DFT results

| formula | space group | case | theory | remark | result | measured |
|---|---|---|---|---|---|---|
| RbNaY2O4 | P2/m | - | r2SCAN | - | volume 15.9 Å³/atom | - |
| Zr2Be3Si | P6/mmm | - | r2SCAN | - | density 4.67 g/cm³; energy above competing phases 32 meV/atom; cohesive energy 5.08 eV/atom; states at Fermi level 0.38 per eV per atom | - |
| Ba4OI6 | P6_3mc | - | GLLB-SC | - | theoretical excess of the least direct gap over the band gap in GLLB-SC 0.02 eV | - |
| Ag3HgAsO4 | P1 | - | HSE06+D3 | - | volume 15.1 Å³/atom | - |
| W4Si8N16Se3 | P-1 | - | HSE06 | - | theoretical band gap 1.87 eV | - |
| Ba3Ag2AuBi3 | P-62m | - | r2SCAN | - | volume 33.3 Å³/atom | - |
| TlCuF3 | I4/mcm | - | r2SCAN | - | theoretical least direct gap 1.68 eV | - |
| Ti2VH6 | I4/mmm | - | PBE | - | density 4.11 g/cm³; energy above competing phases 0 meV/atom; cohesive energy 3.68 eV/atom; states at Fermi level 0.51 per eV per atom | - |
| HfV2H | P63/mmc | - | PBE | - | formation energy -0.12 eV/atom | - |
| BaPtAs | P-6m2 | no spin | r2SCAN+rVV10 | - | volume 25.6 Å³/atom | - |
| RbMnCrS2 | Cccm | - | r2SCAN | - | density 3.84 g/cm³; cohesive energy 3.77 eV/atom | - |
| SrBiO2Cl | I41/amd | - | r2SCAN+rVV10 | - | theoretical least direct gap 3.96 eV | SrBiO2Cl (Cmcm): band gap = 3.5 eV (powder) |
| BaMg2Cd2Te5 | P-4m2 | - | PBEsol | - | density 5.10 g/cm³ | - |
| BaMgZnAs2 | Cmme | - | r2SCAN | - | net magnetic moment 0.00 μB/atom | - |
| high-temperature trivanadium pentoxide | C2/c | - | r2SCAN+U | - | density 4.83 g/cm³ | V3O5 (P2/c): density = 4.73 g/cm³ |
| TlPb3Cl9 | Pm-3m | - | r2SCAN+rVV10 | - | theoretical least direct gap 0.86 eV | - |
| Cs3(OH)3·2H2O | Imm2 | - | HSE06 | - | theoretical least direct gap 5.46 eV | - |
| KTiO2 | R-3m | - | r2SCAN | the magnetic order is undecided | net magnetic moment 0.00 μB/atom | - |
| ScFeRu2 | Fm-3m | - | r2SCAN | - | formation energy -0.20 eV/atom | - |
| IrGeBi3Br2 | Cm | - | PBE | - | formation energy -0.30 eV/atom | - |
| RbCuMn3Te4 | Imm2 | - | r2SCAN+rVV10 | - | volume 28.2 Å³/atom | - |
| Pb2Fe5O10 | C2/m | - | r2SCAN | - | formation energy -1.52 eV/atom | - |
| Li3CaMnN3 | R-3 | - | r2SCAN | - | density 3.04 g/cm³; energy above competing phases -32 meV/atom; cohesive energy 3.86 eV/atom | - |
| CuV3O7 | C2 | - | PBE | - | largest atomic moment 1.15 μB; magnetisation 0.18 T; size of the spin polarisation at Fermi level 100 %; lead of parallel spins over the best other order 36 meV per magnetic atom | - |